Calculated properties

Compound & Symmetry & Case & Theory & Remark & Result & experiment \\
\hline
Na2Mg(CO3)2 & R-3 & - & hybrid DFT (HSE06) & - & calculated band gap 6.61 eV & - \\
Sn2ZnNa2S6 & Fdd2 & - & optB86b-vdW & - & formation energy -0.74 eV per atom & - \\
CoTiO3 & R-3 & - & PBE0 & - & volume 10.3 Å³ per atom & volume 10.31 Å³/atom (diffraction) \\
NbF5 & C2/m & - & r²SCANh & - & volume 14.4 Å³ per atom & volume 14.72 Å³/atom (diffraction) \\
K3B6O10Cl & R3m & r²SCAN-relaxed geometry & G0W0 from PBE & - & calculated least direct gap 8.67 eV & - \\
α-MoO3 & Pnma & - & PBE+D3 & D3 may have made this false & highest phonon at Γ with LO-TO splitting 1032 cm⁻¹ & - \\
spinel CdCr2Se4 & Fd-3m & - & r²SCAN+D4 & - & longitudinal speed of sound 4.46 km/s; transverse speed of sound 2.21 km/s; Debye temperature 260 K & Debye temperature 237 K (polycrystal, calorimetric, low-temperature heat capacity) \\
C15 Rh2Sm & - & - & HSE06+D3 & 4f moments left out & magnetic moment 0.00 μB per atom & saturation moment per atom 0.11 μB (polycrystal, 2 K, vibrating sample magnetometry at 5 T) \\